DFT results

CNb₂Sn MAX phase / rev-vdW-DF2 / atomic volume: 16 Å³/atom
NiSi₃Y in Cmmm, #65 / PBE+D3 / atomic volume: 16 Å³/atom [experiment: NiSi3Y (Amm2): volume = 16.59 Å³/atom (diffraction)]
In₃Pd₂ in P3̄m1, #164 / SCAN / atomic volume: 20 Å³/atom
BaNd₂O₅Zn in I4/mcm, #140 / RPBE / atomic volume: 16 Å³/atom [experiment: volume = 14.72 Å³/atom (diffraction)]
rock-salt AgF in Fm-3m / vdW-DF-cx / atomic volume: 15 Å³/atom [experiment: volume = 14.89 Å³/atom (diffraction)]
CsCl-type CdTm / HSEsol / atomic volume: 24 Å³/atom [experiment: volume = 24.21 Å³/atom (diffraction)]
xenotime-type LuO₄P / optB86b-vdW / atomic volume: 12 Å³/atom [experiment: volume = 11.40 Å³/atom (diffraction)]
KSbSe₂ in P1̄, #2 / GGA-PBE / atomic volume: 35 Å³/atom [experiment: volume = 30.48 Å³/atom (diffraction)]